First-principles data

Within r2SCAN+rVV10, ScGa3N4 (space group Cm) is found to have a shear modulus of 79 GPa and a modulus of elasticity of 206 GPa.
Within r²SCAN, Y$_2$AuS (space group Cmcm) is found to have a mean atomic volume of 22.8 Å³/atom.
Within r²SCAN, La$_9$In$_4$(101) (space group I4/m) is found to have a surface energy γ of 0.84 J/m^2.
Pt$_5$Be$_3$ (space group P4/mmm) was studied in r²SCAN, where its shear modulus equals 88 GPa and its modulus of elasticity equals 236 GPa.
Within r²SCAN, TiTcGa (space group I4mm) is found to have a calculated energy gap of 0.21 eV.
LiYSiO$_4$ (space group P2$_1$/c) was studied in r2SCAN+U ΔSCF, scaled to measurement, where its lowest Ce³⁺ 4f–5d absorption energy equals 3.80 eV and its 5d-to-4f radiative transition energy of trivalent cerium equals 3.26 eV.
Within r2SCAN+rVV10, BaCo2In9 (space group P6/mmm) is found to have a B$_0$ of 68 GPa.
The (0001) surface of Li5Cu2Si2 (space group P-3m1) was studied in r²SCAN, where its ΔE$_{ads}$ of undissociated H$_2$O at the r²SCAN level equals -0.56 eV.
Within r²SCAN, AgZn$_2$GaS$_4$ (space group I-42m) is found to have a ΔE for the lowest-energy site swap of two unlike atoms of 0.37 eV.
Cu$_2$GaAlTe$_4$ (space group C2) was studied in r2SCAN+rVV10, where its mean atomic volume equals 27.0 Å³/atom.
Sc$_2$GaP(101) (space group Cmcm) was studied in r²SCAN, where its surface energy γ equals 1.03 J/m^2.
Within r2SCAN+rVV10, Ga$_4$SnS$_7$(010) (space group Pc) is found to have an EA (semi-local DFT) of 3.35 eV and a VBM depth below vacuum (semi-local functional) of 6.10 eV.
As measured, Sr2YTaO6 (P21/c) has an optical gap of 4.7 eV (at room temperature, from the onset of optical absorption). double perovskite strontium yttrium tantalate was studied in HSE, where its calculated E$_g$ (direct) equals 5.53 eV.
Within HSE06, as a correction to r2SCAN, GaVF$_6$(01-12) (space group R-3) is found to have a HSE06-calculated ionization energy (IE) of 9.10 eV and an electron affinity χ calculated with HSE06 of 5.38 eV.
CsTmZnTe$_3$(011) (space group Cmcm) was studied in r²SCAN, where its ΔE$_{ads}$ of undissociated H$_2$ at the r²SCAN level equals -0.20 eV.
Ca$_5$Sb$_2$Te$_2$ (space group C2/m) was studied in r2SCAN+rVV10, where its B$_0$ equals 31 GPa.
Within r²SCAN, ilmenite-type NiMnO3 (space group R-3) is found to have a shear modulus of 112 GPa and a modulus of elasticity of 287 GPa.
CaNi(SO$_4$)$_2$(10-1) (space group C2/m) was studied in r2SCAN+U, where its surface energy γ equals 0.56 J/m^2.
Within r2SCAN+D4, LuAl$_7$C$_{32}$N$_{16}$H$_{32}$Br$_{24}$ (space group C2) is found to have a formation energy from the elements of -0.41 eV per atom.
Within r²SCAN, CuSbSe (space group Pnma) is found to have a volumetric mass density of 5.90 g/cm3, an E$_{compound}$ − E$_{competing}$ phases of 0 meV per atom and an energy of cohesion of 3.16 eV per atom.
Within rev-vdW-DF2, niobium ditelluride (space group P-6m2) is found to have a formation energy from the elements of -0.44 eV per atom.
Within r2SCAN+U, CuV$_5$O$_{12}$ (space group C2) is found to have an O vacancy formation energy E$_{vac}$ at the surface of 2.76 eV.
Within r²SCAN, V$_{O}^{×}$ in BaAg$_2$O$_2$ (space group I4$_1$/amd) is found to have a M$_{tot}$(with vacancy) − M$_{tot}$(pristine) of 0.00 μ_B.
Experimentally, Ta2C (α, hexagonal, P-3m1) has a formation enthalpy of -197.6 kJ/mol (298 K). tantalum hemicarbide (space group Pbcn) was studied in r²SCAN, where its formation energy from the elements equals -0.65 eV per atom.
SrLaGa$_4$ (space group P6/mmm) was studied in revTPSS, where its volumetric mass density equals 5.77 g/cm3 and its D(E$_F$) equals 0.32 per eV per atom.
Rb$_2$LiYF$_6$ (space group Fm-3m) was studied in DD-RSH-CAM, where its calculated DD-RSH-CAM band gap equals 13.40 eV.
orthorhombic Y$_2$TiO$_5$ was studied in r2SCAN+rVV10, where its mean atomic volume equals 13.3 Å³/atom.
Mg15PdS16 (space group Im-3m) was studied in r2SCANh, where its site magnetic moment (max.) equals 1.08 μ_B and its μ$_{0M}$ equals 0.00 T.
O$_{i}$ in Ba$_2$FeUO$_6$ (space group Fm-3m) was studied in r2SCAN+U, where its E$_b$ of one added O atom equals -1.10 eV, its volume change on inserting one O atom equals 9.3 Å³, its change in the cell's net magnetic moment due to a single oxygen interstitial equals 0.00 μ_B and its magnitude of ΔV on incorporation of one O atom equals 9.35 Å³.
Ba$_5$GeTa$_{36}$O$_{96}$ (space group C2) was studied in r²SCAN, where its formation energy from the elements equals -3.12 eV per atom.
Within RPBE, Pt$_2$Cd(001) (space group I4$_1$/amd) is found to have a work function of 4.55 eV.
Within the study of adsorption in BEEF-vdW (on RPBE's structures), Zr$_3$Be$_2$B$_4$(310) (space group C2/m) is found to have a BEEF-vdW ensemble uncertainty in the H adsorption energy of 0.10 eV, a Bayesian error estimate for the OH adsorption energy (BEEF-vdW) of 0.28 eV and a σ$_{BEEF}$-vdW(ΔE$_{ads}$(H) − ΔE$_{ads}$(OH)) of 0.20 eV.